With HSE06, we obtain for Ba2BiNbO6 (R-3) a calculated bandgap energy of 3.15 eV. Experimentally, Ba2BiNbO6 (double perovskite, R-3) has a band gap of 2.8 eV (film, 300 K, UV-vis-NIR absorption).